{"formula": "Heusler Co2FeGe", "case": "+1.2% strain applied along the [110] axis", "xc": "PBEsol", "net moment [μB/atom]": 1.35, "lab value": "unstrained Co2FeGe (Fm-3m): saturation moment per atom = 1.498 μB (polycrystal, saturation magnetization)"}
{"formula": "Al2Ga2AsSb3", "sg": "P3m1", "case": "-2% (11-20) biaxial strain", "xc": "PET-MAD-S 1.6 (machine-learned potential)", "energy relative to the unstrained cell [meV/atom]": 7.841, "mean in-plane stress, positive in tension [GPa]": -2.317}